SCAN+rVV10 run on ZnRh₂Fe (space group P4/mmm) (remark: doubtful: it includes the strain energy of another functional's geometry) finished: ΔEf = -0.40 eV per atom
SCAN run on CaPb4Te5 (space group I4/m) (remark: doubtful: it includes the strain energy of another functional's geometry) finished: ΔEf = -0.67 eV per atom
HSE run on CuTa (space group Pm3̄m) (remark: doubtful: it includes the strain energy of another functional's geometry) finished: ΔEf = 0.22 eV per atom
GGA-PBEsol run on Ga₆NPAs₄ (space group Pm) finished: ΔEf = -0.26 eV per atom
GGA-PBEsol run on BeNa₂GeSb₂ (space group P3m1) finished: ΔEf = -0.16 eV per atom
GGA-PBEsol run on Al₈Pt₄IrNi (space group P2/m) finished: ΔEf = -0.93 eV per atom
HSE run on AlGaBa₂ (space group R3m) (remark: doubtful: it includes the strain energy of another functional's geometry) finished: ΔEf = -0.36 eV per atom
GGA-PBEsol run on Mo₃Cr₃Ge₂ (space group R32) finished: ΔEf = -0.15 eV per atom
optB88-vdW run on SnAg₃ (space group P6₃/mmc) finished: ΔEf = 0.01 eV per atom [lab value: SnAg3 (Pmmn): formation enthalpy = -18.76 kJ/mol (298.15 K, solid-state EMF at 327-427 K)]
MACE-MPA-0 (machine-learned potential) run on La4InGaN2 (space group P-6m2) finished: ΔEf = -0.87 eV per atom
HSE06+D3(BJ) run on PtMoSe₃Te (space group Cm) (remark: doubtful: it includes the strain energy of another functional's geometry) finished: ΔEf = -0.24 eV per atom
GGA-PBEsol run on Na₃SeO₄F (space group I4/mcm) finished: ΔEf = -1.63 eV per atom